DFT results

1. CaCuP2O7 (P21/c): HSEsol energy of formation -2.42 eV/atom
2. beta-pyrochlore Os2CsO6: RPBE energy of formation -1.08 eV/atom
3. tetragonal KN3: r2SCAN+rVV10 energy of formation -0.25 eV/atom; vs lab value: formation enthalpy = -0.33 kcal/mol
4. Mn2Nb (P6_3/mmc, #194): optB86b-vdW energy of formation -0.19 eV/atom; vs lab value: formation enthalpy = -45.04 kJ/mol (C14 Laves, MgZn2-type, 298 K, drop isoperibolic calorimetry in Ni bath)
5. C14 Al2Zr: vdW-DF3-opt2 energy of formation -0.55 eV/atom; vs lab value: formation enthalpy = -147 kJ/mol (298.15 K, value recommended from a review of earlier thermodynamic measurements)
6. FeB-type YPt (Pnma): r2SCAN+D3 energy of formation -1.34 eV/atom; vs lab value: formation enthalpy = -1.078 eV/atom (powder, direct synthesis calorimetry at 1473 K)
7. monoclinic CrS: B3LYP energy of formation -1.01 eV/atom; vs lab value: formation enthalpy = -155.65 kJ/mol (monoclinic, 298 K)
8. AlTa2C MAX phase (P6_3/mmc, #194): revTPSS energy of formation -0.59 eV/atom
9. CsTi3Bi5 (P6/mmm): HSE06 energy of formation -0.37 eV/atom
10. monoclinic GaTlSe2: rVV10 (remark: it relaxed far from the starting structure) energy of formation -0.54 eV/atom
11. La2O2Te (I4/mmm, #139): HSE06, corrected for spin-orbit coupling energy of formation -3.18 eV/atom
12. Be4B (P4/nmm): r2SCAN+D3 energy of formation -0.01 eV/atom; vs lab value: formation enthalpy = -18.8 kcal/mol, or -0.163 eV/atom (298 K)
13. beta-AuTi3: PET-OMat (a learned potential that was trained on PBE), at its own relaxed structure and not DFT's energy of formation -0.37 eV/atom
14. BaTe4O9 (C2/c, #15): r2SCAN energy of formation -1.46 eV/atom
15. NbBr5 (P-1, #2): HSE06 energy of formation -0.99 eV/atom; vs lab value: NbBr5 (phase not stated): formation enthalpy = -133 kcal/mol, or -0.9612 eV/atom (298 K)
16. Al2Li3 (R-3m, #166): BEEF-vdW, with its ensemble's spread energy of formation -0.18 eV/atom